compound, space group, system, method, remark, result, experiment
As2S3, #62, -, DSH, -, calculated band gap 1.8 eV, "As2S3 (phase not stated): optical gap = 2.5 eV (single crystal, 298 K, approximate one-photon absorption edge)"
CHgP2, #14, -, r2SCAN+rVV10, -, lattice parameter a 6.073 angstrom; b 7.490 angstrom; c 7.992 angstrom; ρ 5.045 g/cm³; average nearest-neighbor distance 1.834 angstrom; lattice angle β of the conventional cell 96.16 degrees, -
BaCu3Rh2, #191, -, MVS, -, calculated band gap 0.0 eV, -
Ca2MnI6, P-31m, -, rVV10, -, C44 5.88 GPa; largest on-site spin moment 4.539 μB; polycrystalline Poisson's ratio ν (Hill average) 0.289, -
IrPSe, P213, -, PET-OMat-S (machine-learned potential), -, minimum optical phonon frequency ω_min at the Γ point (imaginary modes negative) 125.3 cm^-1, -
AlB2N2P, I-4m2, -1.5% uniaxial strain along [110], PBEsol, -, minimum optical phonon frequency ω_min at the Γ point (imaginary modes negative) 277.2 cm^-1; Tr(κL)/3 at 300 K 76.92 W m⁻¹ K⁻¹; phonon thermal conductivity κph in the plane normal to c at 300 K 84.24 W m⁻¹ K⁻¹; directionally averaged lattice thermal conductivity at 300 K without isotope scattering 79.31 W m⁻¹ K⁻¹, -
HfSiTi, #139, -, r2SCAN, -, lattice parameter a 3.746 angstrom; c 14.60 angstrom; ρ 8.252 g/cm³; average nearest-neighbor distance 2.689 angstrom, -
AsBO3Sr3, #194, with the lattice vectors of Ca3BAsO3, HSEsol, -, calculated band gap 3.0 eV, -
Ag2O5Sc2Se2Sr3, #139, -, r2SCAN+D3(BJ), without LO-TO splitting, top zone-centre optical mode 764 cm^-1, -
N3Ti4, #65, under uniaxial strain of -2.25% in the [010] direction, PBEsol, -, calculated band gap 0.0 eV, -
SrNiTeO6, P312, +1.2% biaxial strain in the (0001) plane, PBEsol+DMFT, -, long-time d-shell moment in the paramagnet (maximum over sites) 0.010 μB; largest instantaneous d-electron local moment 1.179 μB, -
1T-HfSe2, -, "+1.6% strain along [1-100], no Poisson relaxation", HSE06+D3, -, calculated band gap 1.2 eV, unstrained HfSe2 (P-3m1): band gap = 1.1 eV
white tin (Sn), -, "-3.6% strain along [100], no Poisson relaxation", r2SCAN, -, average nearest-neighbor distance 2.995 angstrom; min. Sn–1NN distance 2.995 angstrom; longest Sn–X distance (X = first-shell neighbor) 3.195 angstrom, -
MgO3Sn, #155, -, r2SCAN, -, calculated smallest direct gap 3.161 eV, -
In2NbO8Ta, #3, (010) in-plane biaxial strain of -0.75%, r2SCAN, -, total (electronic + ionic) dielectric constant 18, -
LaRhAsF, P4/nmm, -, vdW-DF3-opt2, -, density of electronic states g(E) within roughly 0.2 eV on either side of the Fermi level 0.470 states/eV per atom, -
GeO5Sc2, #36, -, HSE12, -, CBM effective mass 0.62 m0, -
Hg7Sn, Fm-3m, -, HSE06, -, density of electronic states g(E) within roughly 0.2 eV on either side of the Fermi level 0.293 states/eV per atom, -
AlMgZr2, #123, -, rVV10, -, density of electronic states g(E) within roughly 0.2 eV on either side of the Fermi level 0.872 states/eV per atom; Fermi velocity averaged over the Fermi surface 3.145 10⁵ m/s, -
Al2KRbS4, #6, -, SevenNet-0 (machine-learned potential), -, volume per atom 32 Å³ per atom, -
HgK2Se, #225, -, HSE06, -, formation energy from the elements -0.8 eV atom⁻¹, -
As2Fe, #140, -, PET-OMat-S (machine-learned potential), without LO-TO splitting, top zone-centre optical mode 222 cm^-1, -
Al2BaO4, #182, under uniaxial strain of +1.5% in the [1-100] direction, PBEsol, -, energy relative to the unstrained structure 1.079 meV per atom; tension-positive uniaxial stress 1.555 GPa, -
InLaNi4, #216, -, r2SCAN, -, volume per atom 15 Å³ per atom, -
FeNbPdPt, #119, -, r2SCAN, -, minimum optical phonon frequency ω_min at the Γ point (imaginary modes negative) 129.9 cm^-1, -
MnNb8, #139, -, HSE06, -, density of electronic states g(E) within roughly 0.2 eV on either side of the Fermi level 0.933 states/eV per atom, -
Y3Au3Ag3Al2Ga, Imm2, +3.6% uniaxial strain along [001], MS-PBEl, -, volume per atom 20 Å³ per atom, -
CdIn2Pt2Sc, #115, -, r2SCAN, -, minimum optical phonon frequency ω_min at the Γ point (imaginary modes negative) 75.90 cm^-1, -
A15 GaV3, #223, -, r2SCAN, without LO-TO splitting, top zone-centre optical mode 266 cm^-1, -
NbRh2Zn, P4/mmm, on the lattice of MoRh2Zn, HISS, -, calculated band gap 0.0 eV, -
GeMgO4Rb2, #82, -, r2SCAN+D3(BJ)-ATM, -, direction-averaged optical dielectric constant 2.760; isotropically averaged refractive index n(λ → ∞) 1.661; birefringence Δn (ne − no) -0.013, -
Pb3Si4Ge, Pm, -, r2SCAN+rVV10, doubtful: it includes the strain energy of another functional's geometry, formation energy from the elements 0.3 eV atom⁻¹, -